Computed values

| Formula | Symmetry | System | Functional | Remark | Valence band maximum below the vacuum level [eV] | measured |
|---|---|---|---|---|---|---|
| La2PdO2 (lanthanum palladium oxide) | I4/mmm, #139 | (100) facet, 7.9 Å thick layer | DFT (r2SCAN) | - | 2.78 | - |
| CsRbAuCl (cesium rubidium gold chloride) | R3m, #160 | (11-20) facet, 9.6 Å thick layer | DFT (r2SCAN) | - | 4.65 | - |
| HfPt2S3Se3 | Cm, #8 | 2D slab, 2L | HSE06+D3 | doubtful | 6.05 | - |
| CaTlSCl | R3m, #160 | 2D slab, 2L | optB88-vdW | doubtful | 7.18 | - |
| anatase TiO2(101) surface | I41/amd, #141 | 14.0 Å thick layer | r2SCAN+D3(BJ)-ATM | - | 7.75 | ionisation energy 8.07 eV ((101) face, photoelectron spectroscopy) |
| ordered Sc0.5Al0.5N(11-20) surface | P3m1, #156 | 5.0 Å thick layer | hybrid DFT (HSE06) | - | 4.90 | - |
| Cs2UO4 (cesium uranium oxide) | I4/mmm, #139 | (100) facet, 8.7 Å thick layer | r2SCAN+D3(BJ)-ATM | - | 3.64 | - |
| MgCd2Te3 (magnesium cadmium telluride) | Cmc21, #36 | (110) facet, 9.0 Å thick layer | sX-LDA | - | 6.15 | - |
| antifluorite Mg2Ge(110) surface | - | 6.7 Å thick layer | hybrid DFT (HSE06) | - | 4.21 | - |
| SrCoTeO5(010) surface | C2/c, #15 | 9.4 Å thick layer | HISS | - | 6.45 | - |
| ordered In0.8Ga0.2As(11-20) surface | R3m, #160 | 4.2 Å thick layer | DFT (r2SCAN) | - | 5.38 | - |
| TiRhAs (titanium rhodium arsenide) | - | (110) surface slab, ca. 8 Å thick, in the ordered crystal's own setting | DFT (r2SCAN) | - | 4.14 | - |
| AsP5 | - | neutral phosphorus vacancy (site 4 of 5) in a sheet, 30-atom simulation cell | LAK | doubtful | 5.48 | - |
| Co2TeO3Cl2 | P21/m, #11 | 2D slab, 1-layer slab | r2SCAN+rVV10 | - | 6.76 | - |
| ordered Mg0.5Cd0.25Hg0.25Se(010) surface | Cm, #8 | 10.7 Å thick layer | DFT (LDA) | - | 6.03 | - |
| TiP2O6F2 | P-3 | sheet, 2 layers | DFT (r2SCAN) | - | 8.70 | - |